Q: What does PBE+rVV10L give for ordered W0.5Mo0.5N in No. 164?
A: The DOS within ~0.2 eV of E_F is 0.451 states/eV per atom and the mean carrier speed at the Fermi energy is 7.187 10⁵ m/s.

Task: estimate the DFT (PBEsol) result for NbS4Sb in No. 156 (lattice fixed to that of SbVS4).
Answer: DOS within ~0.2 eV of E_F 0.575 states/eV per atom

Task: estimate the DFT (PBE) result for Pt3Sn2Zn3 in No. 187 (remark: doubtful: it includes the strain energy of another functional's geometry).
Answer: enthalpy of formation -0.25 eV/atom

Task: estimate the DFT (r2SCAN) result for MnFeP2 in Pmn21.
Answer: DOS within ~0.4 eV of E_F 0.583 states/eV per atom, spin polarization near the Fermi level -46.19 % and highest spin moment of any atom 1.108 Bohr magnetons

Q: What does PET-OMat-S (machine-learned potential) give for NbO6Sr2V in No. 123 ((001) biaxial strain, ε = -2.25%)?
A: The energy relative to the unstrained structure is 14.32 meV per atom and the average in-plane normal stress (+ tensile, − compressive) is -8.045 GPa.

Task: estimate the SevenNet-0 (machine-learned potential) result for ordered PbHf0.5Ti0.5O3 in No. 99.
Answer: G_H 42.98 GPa, aggregate Young's modulus Y (VRH) 112.7 GPa, E − E(P4/mmm) -39.76 meV per atom, ν_H 0.311, aggregate compressional wave velocity V_P 4.220 km s⁻¹ and isotropic aggregate V_S 2.209 km s⁻¹

Q: What does DFT-LDA give for BN in No. 187?
A: The frequency of the lowest Γ-point optical mode (negative values denote imaginary frequencies) is 54.42 cm-1.

Q: What does PET-OMAD-S+D3(BJ) (machine-learned potential) give for PbZn4S5 in R3m?
A: The enthalpy of formation is -0.73 eV/atom.

Q: What does PET-OMAD-S (machine-learned potential) give for In3N7Sc4 in No. 166 (ordered, space group R-3m, 14% unlike pairs)?
A: The ΔE vs. R3m order is -8.312 meV per atom.

Q: What does r²SCAN+rVV10 give for Sn4SSeTe6 in Pm?
A: The theoretical VBM–CBM gap is 0.00 eV.

Q: What does DFT (PBEsol) give for AlIn2P3 in No. 156?
A: The G_H is 35.75 GPa, the aggregate Young's modulus Y (VRH) is 92.11 GPa, the C11 is 127.0 GPa, the C12 is 48.53 GPa and the C13 is 40.75 GPa.

Q: What does HSE06@PBE give for 2H-SSeW?
A: The theoretical VBM–CBM gap is 1.22 eV.
Experimentally, SSeW (P3m1) has an optical gap of 1.84 eV (film, 1 layer, photoluminescence band centre).

Task: estimate the DFT (PBEsol) result for Cd3GaN in Pm-3m.
Answer: enthalpy of formation 0.49 eV/atom

Q: What does PET-OMat-S (machine-learned potential) give for C2SiW in No. 156 ((0001) biaxial strain, ε = -1%)?
A: The energy relative to the unstrained structure is 2.867 meV per atom and the average in-plane normal stress (+ tensile, − compressive) is -4.045 GPa.

Task: estimate the TPSS result for ordered Sn0.25Ge0.75O2 in No. 148.
Answer: effective mass of electrons 0.16 m0

Task: estimate the DFT (r2SCAN) result for ordered Hf0.25Zr0.75Se2 in No. 115 (at 2 gigapascals).
Answer: theoretical minimum direct energy gap 0.708 eV

Task: estimate the DFT (r2SCAN) result for ZrGe2SiO8 in Cmm2.
Answer: atomic volume 9.8 Å^3/atom

Q: What does DFT (PBEsol) give for cubic CdTe (ε_[111] = +1%, uniaxial)?
A: The energy relative to the unstrained structure is 0.499 meV per atom and the σ_uniaxial (tensile > 0) is 0.520 GPa.

Task: estimate the EAM (force field) result for Au3Pd in No. 12 ((100) biaxial strain, ε = +1.6%).
Answer: atomic volume 16.6 Å^3/atom

Task: estimate the PET-MAD-S 1.6+D3(BJ) (machine-learned potential) result for BiClTe in No. 186.
Answer: atomic volume 32.8 Å^3/atom

Task: estimate the PET-MAD-S 1.6+D3(BJ) (machine-learned potential) result for In3TeSeS in Cm (+1% biaxial strain in the (100) plane).
Answer: atomic volume 31.1 Å^3/atom

Q: What does DFT (PBE) give for hexagonal-diamond Ge in No. 194?
A: The atomic volume is 24.0 Å^3/atom.
Experimentally, Ge (Fd-3m) has a volume of 22.64 Å³/atom (298 K, diffraction).

Task: estimate the DFT (PBEsol) result for moganite (O2Si).
Answer: length of lattice vector a 13.88 Å, b lattice parameter 4.926 Å, c-axis length 8.756 Å, ρ 2.563 g/cm3, average nearest-neighbour interatomic distance 1.630 Å and angle β between the conventional lattice vectors a and c 128.7 deg
Experiment gives O2Si (hexagonal quartz-like) a density of 2.65 g/cm³.

Q: What does DFT (PBE) give for AlF6K2Na in No. 225?
A: The effective mass of electrons is 0.54 m0.

Task: estimate the DFT (PBE) result for Ni3Pt5 in No. 35 ((100) biaxial strain, ε = -1%).
Answer: net magnetization 0.49 μ_B/atom

Task: estimate the DFT-LDA result for In3PAsSb in P3m1 (remark: doubtful).
Answer: C44 23.28 GPa, ν_H 0.311, calculated Vickers hardness (empirical relation) 3.709 GPa, aggregate compressional wave velocity V_P 4.023 km s⁻¹, isotropic aggregate V_S 2.108 km s⁻¹ and Debye temperature from elastic constants 229.4 K

Q: What does SevenNet-0 (machine-learned potential) give for anatase-type O2Sn?
A: The C44 is 28.69 GPa, the ν_H is 0.366, the aggregate compressional wave velocity V_P is 5.670 km s⁻¹, the isotropic aggregate V_S is 2.606 km s⁻¹ and the Debye temperature from elastic constants is 360.7 K.
Measurements on O2Sn (P42/mnm) find a Poisson's ratio of 0.29 (single crystal, Voigt-Reuss-Hill average of ultrasonic elastic constants) and a longitudinal speed of sound of 6.91 km/s (polycrystal, ultrasonic). Measurements on O2Sn (rutile, P42/mnm) find a transverse speed of sound of 3.84 km/s and a Debye temperature of 563 K.

Q: What does HSE06@PBE give for ordered Ge0.5Si0.5O2 in No. 1 (ordered, space group C2, 25% unlike pairs)?
A: The theoretical VBM–CBM gap is 5.61 eV.

Q: What does PBE+U give for Fe6CdO8 in I4/m?
A: The length of lattice vector a is 6.157 Å and the c-axis length is 8.855 Å.

Q: What does SevenNet-l3i5 (machine-learned potential) give for MgCdS2 in P3m1 (at 2 GPa)?
A: The atomic volume is 23.8 Å^3/atom.

Task: estimate the DFT (PBE) result for GaSb in No. 123 (lattice fixed to that of AlSb).
Answer: DOS within ~0.2 eV of E_F 0.529 states/eV per atom and mean carrier speed at the Fermi energy 12.61 10⁵ m/s

Q: What does PET-OMat-S (machine-learned potential) give for AlCrCuIn in No. 99 (remark: not the ground state)?
A: The G_H is 48.12 GPa, the aggregate Young's modulus Y (VRH) is 123.9 GPa, the C11 is 155.9 GPa, the C12 is 56.10 GPa, the C13 is 80.27 GPa and the C33 is 128.3 GPa.